Computed values

orthorhombic ordered Rb₀.₅K₀.₅HI₂ (I222) / HSE06 / mean atomic volume: 37.9 Å³/atom
monoclinic TiAsTe (C2/m) / r2SCAN+SOC / mean atomic volume: 20.3 Å³/atom [observed: TiAsTe (Immm): volume 20.00 Å³/atom (153 K, diffraction)]